With OFR2, we obtain for Ta2WSiC4 (P3m1) (-1.6% biaxial strain in the (0001) plane) an atomic volume of 12.6 Å3/atom. With B3LYP, we obtain for SnSi4C (Cm) an atomic volume of 19.2 Å3/atom. With hybrid DFT (HSE06), we obtain for Ag4Zn2InGa (Cmmm) an atomic volume of 17.4 Å3/atom. Calculations on Ga3AlSbP3 (Pm, No. 6) with DFT-PBEsol yield an atomic volume of 22.1 Å3/atom. Calculations on Sn2Si5Ge (Pm, No. 6) with PET-OMat-S (machine-learned potential) yield an atomic volume of 24.3 Å3/atom. Calculations on SnGe3C2 (P3m1, No. 156) (5 GPa) with SOGGA yield an atomic volume of 15.9 Å3/atom. Calculations on La2TaNbS8 (C2, No. 5) with PET-MAD-S 1.6 (machine-learned potential) yield an atomic volume of 23.6 Å3/atom. With BLYP, we obtain for ZrPtPdZn (I-4m2, No. 119) an atomic volume of 17.5 Å3/atom. Calculations on ZnScS2 (R-3m, No. 166) with DFT (LDA) yield an atomic volume of 16.5 Å3/atom. Calculations on Rb2NaInF6 (I4/m, No. 87) with DFT (LDA) yield an atomic volume of 15.0 Å3/atom. With DFT-PBEsol, we obtain for Sc3O (R-3c, No. 167) an atomic volume of 17.2 Å3/atom. Calculations on AuCu2Sn (P3m1, No. 156) with DFT (r2SCAN) yield an atomic volume of 16.8 Å3/atom. With DFT-PBEsol, we obtain for Ti2PtPdGa2 (P-6m2, No. 187) an atomic volume of 14.9 Å3/atom. Calculations on BaIn2Ga2 (I4/mmm, No. 139) (6 GPa) with DFT-PBEsol yield an atomic volume of 22.7 Å3/atom. Calculations on montroydite (HgO) (Pnma) (+1% biaxial strain in the (001) plane) with HSE06+D3 yield an atomic volume of 17.4 Å3/atom. In the lab, unstrained HgO (Pnma) shows a volume of 16.07 Å³/atom (diffraction). Calculations on MgTiCuZn (F-43m, No. 216) with WC yield an atomic volume of 14.8 Å3/atom.